DFT results

hexagonal RbVCl$_{3}$ (space group P6$_{3}$/mmc)
functional: LDA
atomic volume: 22 A^3/atom
measured: volume 25.77 Å³/atom (diffraction)

tetragonal In$_{3}$Ga$_{2}$P$_{5}$ (space group I$\bar{4}$m2), under uniaxial strain of +2.4% in the [100] direction, other dimensions fixed
functional: PET-MAD-S 1.6 (machine-learned potential)
energy relative to the unstrained structure: 5.213 meV atom⁻¹
σ (uniaxial, tension positive): 2.925 GPa

rutile WO$_{2}$ (space group P4$_{2}$/mnm)
functional: PET-MAD-S 1.6 (machine-learned potential)
VRH shear modulus G: 151.5 GPa
Young's modulus E in the Hill approximation: 384.1 GPa
C11: 420.1 GPa
C12: 326.1 GPa
C13: 127.0 GPa
C33: 493.6 GPa

orthorhombic MoFe$_{2}$B$_{4}$ (space group Immm)
functional: PBE
E$_{form}$: -0.4 eV/atom